{"compound": "Mg4TeS3", "space_group": "P-43m", "method": "DFT (r2SCAN)", "average κL at 300 K [W/m·K]": 14.46, "direction-averaged lattice contribution to the thermal conductivity at 300 K with every element isotopically pure [W/m·K]": 15.25}
{"compound": "BaSrZr2O6", "space_group": "P-6m2", "method": "N12-SX", "remark": "doubtful: it includes the strain energy of another functional's geometry", "alloy formation enthalpy from the P63/mmc parent compounds BaZrO3 and SrZrO3 [meV atom⁻¹]": 4.600}
{"compound": "Mg3ZnSn2O8", "space_group": "R-3m", "method": "SevenNet-l3i5 (machine-learned potential)", "elastic tensor component C44 [GPa]": 49.12, "Poisson's ratio (Hill)": 0.320, "polycrystalline P-wave velocity [km s⁻¹]": 6.461, "polycrystalline shear wave velocity [km s⁻¹]": 3.324, "elastic-constant Debye temperature TD [K]": 487.5}
{"compound": "W5Mo", "space_group": "P-3m1", "system": "fixed Ta5Mo cell", "method": "DFT (r2SCAN)", "calculated VBM–CBM gap [eV]": 0.00}
{"compound": "epsilon-elemental iron", "method": "DFT-PBEsol", "atomic volume [Å³ per atom]": 9.8, "experiment": "Fe (Im-3m): volume 11.64 Å³/atom (10 K, diffraction)"}
{"compound": "Sr2CP2ClBr", "space_group": "Cm", "method": "DFT (r2SCAN)", "remark": "doubtful", "average electron effective mass [m_e]": 3.42}
{"compound": "Cr3Si-type Mo3Sn", "method": "r²SCAN+rVV10", "calculated VBM–CBM gap [eV]": 0.00}
{"compound": "ordered Sr0.5Ca0.5S2", "space_group": "P2/c", "method": "SevenNet-0 (machine-learned potential)", "remark": "without LO-TO splitting", "ω_max(Γ) [cm^-1]": 468}
{"compound": "BaPt2As", "space_group": "I-42d", "method": "DFT-PBEsol", "atomic volume [Å³ per atom]": 27.0}
{"compound": "gallium monoarsenide (GaAs)", "system": "[001], [110] shear strain component = +4.5%", "method": "DFT-PBEsol", "calculated minimum direct band gap [eV]": 0.247, "experiment": "unstrained GaAs (F-43m): band gap 1.42 eV (300 K)"}
{"compound": "Zr2In", "space_group": "I4/mmm", "method": "DFT-PBEsol", "bulk modulus B0 [GPa]": 100}
{"compound": "AgAlSiO4", "space_group": "I-4", "method": "DFT-PBEsol", "total (electronic + ionic) dielectric constant": 6.7}
{"compound": "Heusler MnPd2In", "system": "at 10 GPa", "method": "DFT (LDA)", "calculated VBM–CBM gap [eV]": 0.00}
{"compound": "MgZnGe2P4", "space_group": "I-4", "method": "optPBE-vdW", "calculated minimum direct band gap [eV]": 1.141}
{"compound": "In3Zn", "space_group": "Pm-3m", "method": "DFT (LDA)", "ΔHf [eV per atom]": 0.10}
{"compound": "MgZnCd5O7", "space_group": "Cm", "method": "DFT-PBEsol", "bulk modulus B0 [GPa]": 111}
{"compound": "KRhSe2", "space_group": "R3m", "method": "DFT-PBEsol", "bulk modulus B0 [GPa]": 58}
{"compound": "BaHfAu2Ga2", "space_group": "P-6m2", "method": "DFT-PBEsol", "elastic tensor component C33 [GPa]": 113.2, "elastic tensor component C44 [GPa]": 26.21, "polarization-averaged intraband plasma energy [eV]": 3.279, "Drude ħω_p (ab-plane component) [eV]": 3.760, "intraband plasma frequency ωp (E ∥ c) [eV]": 1.997, "directionally averaged resistivity–mean free path product [10⁻¹⁶ Ω m²]": 22.44}
{"compound": "Ni5Sn", "space_group": "C2/m", "method": "DFT-PBEsol", "calculated VBM–CBM gap [eV]": 0.00}
{"compound": "Pt2InSn", "space_group": "P4/mmm", "method": "PET-OMAD-S (machine-learned potential)", "remark": "without LO-TO splitting", "ω_max(Γ) [cm^-1]": 157}
{"compound": "BaSrCu4O4", "space_group": "I-4m2", "method": "DFT-PBEsol", "average electron effective mass [m_e]": 0.36}
{"compound": "N", "space_group": "P42/mnm", "system": "at 3 GPa", "method": "HSE06+D3", "remark": "doubtful: two programs disagree under rVV10", "cell length a [Å]": 3.595, "shortest N–X distance (X in the first shell) [Å]": 1.101, "longest N–X distance (X = first-shell neighbor) [Å]": 1.101, "volume change [%]": -25.90}
{"compound": "Ca4Zn2Ni3Ru", "space_group": "Cm", "method": "DFT (r2SCAN)", "ΔHf [eV per atom]": -0.16}
{"compound": "Mg6ZnO7", "space_group": "Immm", "method": "HSE06+BSE", "binding energy of the first direct exciton [eV]": 0.801, "n(589 nm) with excitonic effects": 1.786}
{"compound": "arsenic sulfoiodide (AsSI)", "space_group": "P21/m", "method": "r²SCAN+D4", "ΔHf [eV per atom]": -0.31}
{"compound": "Li4SrBi2", "space_group": "R-3m", "method": "DFT-PBEsol", "atomic volume [Å³ per atom]": 23.8}
{"compound": "TiS3", "space_group": "Cmcm", "system": "-1.5% biaxial strain in the (010) plane", "method": "GFN1-xTB (tight binding)", "remark": "doubtful: it relaxed to a cell whose proportions differ from the given one's by over 8%; without LO-TO splitting", "ω_max(Γ) [cm^-1]": 454, "experiment": "unstrained TiS3 (monoclinic, P21/m): highest zone-centre phonon 556 cm⁻¹ (300 K, Raman spectroscopy)"}
{"compound": "TiSnS4", "space_group": "P2221", "method": "PET-MAD-S 1.6 (machine-learned potential)", "remark": "without LO-TO splitting", "ω_max(Γ) [cm^-1]": 418}
{"compound": "CsCl-type iron monosilicide", "system": "under biaxial strain of +1% in the (110) plane", "method": "HSE12s", "E_strain [meV atom⁻¹]": 2.784, "half-trace of the in-plane stress tensor (compression negative) [GPa]": 4.429}
{"compound": "Ag2HgGeS3Se", "space_group": "Cm", "method": "DFT-PBEsol", "ΔHf [eV per atom]": -0.22}
{"compound": "KLaSn2O6", "space_group": "Imm2", "system": "on the lattice of KLaTi2O6", "method": "RS-DDH", "calculated minimum direct band gap [eV]": 5.608}
{"compound": "Sr2AgGa3", "space_group": "P-6m2", "method": "DFT-PBEsol", "density of states N(E) averaged over approximately EF ± 0.2 eV [states/eV per atom]": 0.644, "modulus of rigidity (Hill average) [GPa]": 20.90, "VRH-averaged elastic modulus E [GPa]": 53.40, "elastic tensor component C11 [GPa]": 97.72, "elastic tensor component C12 [GPa]": 33.55, "elastic tensor component C13 [GPa]": 35.60}